Computed values

[PBE+D3(BJ)] monoclinic S2TaTe2Ti in C2/m, freestanding sheet, 1 layer: formation energy = -0.77 eV/atom
[r²SCAN] Ca3LaSi8 in P-4m2, neutral Ca vacancy (site 2 of 2), 24-atom cell, from the pure elements: energy of formation = 3.15 eV
[PBEsol] orthorhombic As2Ga3P in Imm2, (1 0 0) surface plane, 5.9 Å film: mean nearest-neighbour distance = 2.379 Å, slab thickness d between the centres of the outermost atoms = 4.474 Å, shortest interatomic contact = 2.323 Å
[PBE+D3(BJ)] trigonal ordered AlSe0.625S0.375 in P3m1, neutral Al vacancy (VAl) (site 5 of 8), 48-atom cell, from the pure elements: energy of formation = 2.64 eV
[revPBE] hcp gadolinium metal, (0001) surface plane, 5.8 Å film (remark: doubtful: it includes the strain energy of another functional's geometry): surface energy γ = 0.81 J m⁻²
[PET-MAD-S 1.6 (machine-learned potential)] rhombohedral C2NbSi in R3m: formation energy = -0.02 eV/atom
[PBE] tetragonal Al2PtRh in P4/mmm, neutral Rh-on-Pt antisite defect (RhPt), under -2.25% of biaxial strain in the (001) plane, 32-atom cell: density of states within about 0.4 eV of the Fermi energy = 0.495 states/eV per atom
[PBEsol] ω-titanium: cell length a = 4.514 Å, c = 2.800 Å; vs observed: a = 4.598 Å
[PBE] Zn2STe in R3m, In substituting for Zn (next to 3 S and 1 Te), 1 in 14 (remark: doubtful: it includes the strain energy of another functional's geometry): energy of substitution = 0.79 eV
[PBE0@PBE] orthorhombic CCsNS in Pnma, (1 0 0) surface plane, 7.9 Å film: EA = 0.75 eV
[PBE+D3(BJ)] Ti2Pt3Se10 in P-3m1, neutral Pt-on-Ti antisite, 45-atom cell: density of states within about 0.4 eV of the Fermi energy = 0.309 states/eV per atom
[PBE] orthorhombic ordered PdSi0.5Ge0.5 in Pmc21: density of states within about 0.4 eV of the Fermi energy = 0.261 states/eV per atom
[PBE] orthorhombic Fe3InIr4 in Pmmm: magnetization M = 1.54 μB per atom
[LDA] tetragonal Ge2N4Si in I-42d, neutral native N interstitial (N(i)), 28-atom cell: total spin magnetic moment of the cell = 1 μB, largest local magnetic moment (spin contribution) = 0.417 μB
[LDA] rhombohedral Al2O6ScY in R3: formation energy = -3.74 eV/atom
[PBEsol] tetragonal ordered Mg0.5Zn0.5O in P4/mmm: highest Γ-point phonon frequency of the simulation cell = 498.6 cm^-1, ZnO–MgO mixing energy (Fm-3m endmembers as reference) = -8.220 meV per atom